With BLYP, we obtain for CsRbAsBr5 (Imm2) a volume of 45 Å³ per atom.
Calculations on the Mg-Ti-Pd compound MgTi$_{2}$Pd$_{3}$ (P4/mmm, tetragonal) with PET-OMat-S (machine-learned potential) yield a shear modulus (Hill average) of 41.63 GPa, a Young's modulus (Hill average) of 112.0 GPa, an elastic constant C11 of 152.6 GPa, an elastic constant C12 of 99.12 GPa, an elastic constant C13 of 104.1 GPa and an elastic constant C33 of 169.6 GPa.
Calculations on calcium molybdenum oxide (CaMoO$_{4}$) (I4$_{1}$/amd, tetragonal) with PET-OMAD-S (machine-learned potential) yield an elastic constant C44 of 23.64 GPa, a highest zone-centre vibration of the computed cell of 919.6 cm⁻¹, a Poisson's ratio (Hill average) of 0.333, a longitudinal speed of sound in a polycrystal of 5.486 km/s, a transverse speed of sound in a polycrystal of 2.744 km/s and an elastic Debye temperature of 373.8 K. Measurements on CaMoO4 (I41/a) find a Poisson's ratio of 0.29, a longitudinal speed of sound of 5.634 km/s (293 K, Hill average from single-crystal elastic constants) and a Debye temperature of 432.8 K (298 K, from elastic constants, Hill average from single-crystal elastic constants, ultrasonic pulse). Measurements on CaMoO4 (tetragonal, I41/a) find a transverse speed of sound of 3.066 km/s (single crystal, 298 K, Hill average of single-crystal constants, adiabatic, ultrasonic pulse).
Calculations on the Ti-Ir compound TiIr$_{7}$ (Fm$\bar{3}$m, cubic) with MS-B86bl yield a volume of 14 Å³ per atom.
Calculations on Sr$_{2}$SnI$_{6}$ (strontium tin iodide) (C2/m, monoclinic) ((001) plane strained biaxially by +3%) with DFT-LDA yield an energy relative to the unstrained cell of 6.381 meV/atom and a mean in-plane stress, positive in tension of 0.752 GPa.
Calculations on BrIORb$_{4}$ (I4mm, tetragonal) with r²SCAN yield a lowest optical phonon at the zone centre (negative if imaginary) of 28.93 cm⁻¹.
Calculations on ZrNbP (zirconium niobium phosphide) (I4/mmm, tetragonal) with optB88-vdW yield a density of states within about 0.2 eV of the Fermi level of 0.545 states/eV per atom.
With GGA-PBEsol, we obtain for HfTiNbN3 (I4mm) (at 4.5 GPa) (remark: without LO-TO splitting) a highest zone-center phonon frequency of 647 cm⁻¹.
With GGA-PBEsol, we obtain for BeZnSe$_{2}$ (beryllium zinc selenide) (Pmn2$_{1}$, orthorhombic) a lowest optical phonon at the zone centre (negative if imaginary) of 68.25 cm⁻¹, a mean lattice thermal conductivity at 300 K of 17.84 W/(m K) and a mean lattice thermal conductivity at 300 K with a single isotope of each element of 19.18 W/(m K).
Calculations on V$_{2}$WB$_{6}$ (vanadium tungsten boride) (R$\bar{3}$m, rhombohedral) with HSE (remark: without LO-TO splitting) yield a highest zone-center phonon frequency of 936 cm⁻¹.
With GGA-PBEsol, we obtain for Hf$_{2}$Zr$_{2}$O (hafnium zirconium oxide) (P$\bar{3}$m1, trigonal) a lowest optical phonon at the zone centre (negative if imaginary) of 25.68 cm⁻¹.
Calculations on HgPbSTe (Cm, monoclinic) with DFT-LDA yield a volume of 27 Å³ per atom.
With GGA-PBEsol, we obtain for Na3SbSe4 (I-42m) (remark: without LO-TO splitting) a highest zone-center phonon frequency of 247 cm⁻¹.
With GGA-PBEsol, we obtain for KMg$_{2}$Cd$_{2}$Sb$_{3}$ (potassium magnesium cadmium antimonide) (R$\bar{3}$m, rhombohedral) a bulk modulus of 30 GPa.
With r²SCAN, we obtain for ordered Hf$_{0.5}$Zr$_{0.5}$O$_{2}$ (Pc, monoclinic) ((001) plane strained biaxially by -1%) a static dielectric constant of 23. Experiment gives Hf0.5Zr0.5O2 (alloy, mixed orthorhombic/tetragonal) a static permittivity of 36 (298 K, 10 nm ALD film, oxygen-rich (10 s ozone dose), 1 kHz, zero bias, small-signal capacitance).
With rev-vdW-DF2, we obtain for 2H-tungsten(IV) selenide (P6$_{3}$/mmc, hexagonal) (uniaxially strained by +1.5% along [11$\bar{2}$0]) a volume of 21 Å³ per atom. As measured, unstrained WSe2 (P63/mmc) has a volume of 20.26 Å³/atom (diffraction).
With SOGGA11-X, we obtain for hafnium trisulphide (HfS$_{3}$) (P2$_{1}$/m, monoclinic) a theoretical band gap of 3.7 eV. Experiment gives it an optical gap of 1.95 eV (ZrSe3 type, diffuse reflectance spectroscopy).
Calculations on Cu2Te (P43212) with PBEsol+U yield a volume of 19 Å³ per atom.
Calculations on niobium subnitride (Nb$_{2}$N) (R$\bar{3}$m, rhombohedral) with r²SCAN yield a density of 8.134 g/cm³, a mean distance to the nearest neighbour of 2.178 Å, a lattice constant a of 3.051 Å, a lattice constant c of 15.18 Å and a mean distance from the Nb site to its 3 nearest neighbours of 2.178 Å. When Nb2N (phase not stated) is measured, the density is 8.08 g/cm³.
Calculations on KFeO6Cl (P312) with PBE0 yield a net magnetic moment of 0.2 μB per atom.
With GGA-PBEsol, we obtain for Cs2Ga2BiAsO (Cm) (remark: doubtful) a hole mass (harmonic mean over directions) of 0.419 m_e.
Calculations on BrCoF (P2$_{1}$/m, monoclinic) with LDA+U yield a net magnetic moment of 1.0 μB per atom.
Calculations on BrF$_{4}$Li (I$\bar{4}$, tetragonal) with GGA-PBEsol yield a mean electronic relative permittivity of 2.244, a long-wavelength refractive index (mean over directions) of 1.498 and a birefringence (extraordinary less ordinary index) of -0.259.
Calculations on helium (He) (Pm$\bar{3}$n, cubic) with rVV10 (remark: doubtful: two programs disagree under rVV10) yield a lowest optical phonon at the zone centre (negative if imaginary) of -28.76 cm⁻¹.
With r²SCAN, we obtain for ordered LiMg$_{0.5}$Cd$_{0.5}$Sb (P$\bar{4}$m2, tetragonal) a formation energy of -0.6 eV per atom.
With r²SCAN0, we obtain for ordered ZnS$_{0.25}$Se$_{0.5}$Te$_{0.25}$ (R3m, rhombohedral) a theoretical band gap of 2.3 eV.
Calculations on NiAs-type baria (P6$_{3}$/mmc, hexagonal) (uniaxially strained by -2.4% along [1$\bar{1}$00]) with r²SCAN yield a mean transverse strain of 0.804 %.
Calculations on CdSnSe2 (P4/mmm) (on the lattice of CdHgSe2) with PET-OMat-S (machine-learned potential) (remark: without LO-TO splitting) yield a highest zone-center phonon frequency of 132 cm⁻¹.
With PET-OMat-S+D3(BJ) (machine-learned potential), we obtain for As$_{2}$CdGeIn$_{2}$Sb$_{2}$ (Fmm2, orthorhombic) a volume of 30 Å³ per atom.
Calculations on AlAs$_{2}$B$_{4}$Sb$_{3}$ (Imm2, orthorhombic) with HSE yield a volume of 18 Å³ per atom.
With r²SCAN+D3(BJ)-ATM, we obtain for CsAuF6 (R-3) (-3% biaxial strain in the (10-10) plane) (remark: without LO-TO splitting) a highest zone-center phonon frequency of 628 cm⁻¹. Experiment gives unstrained CsAuF6 (R-3) a highest zone-centre phonon of 640 cm⁻¹ (powder, infrared absorption).
Calculations on silicon mononitride (SiN) (Pnnm, orthorhombic) with GGA-PBEsol yield a static dielectric constant of 9.